Computed values

Calculations on hexagonal zinc telluride in P6<sub>3</sub>mc with r²SCAN+rVV10 yield a calculated min. direct gap (incl. SOC) of 1.60 eV. Experiment gives ZnTe (P63mc) a band gap of 2.3 eV (nanostructure, micro-photoluminescence of single nanowires at room temperature).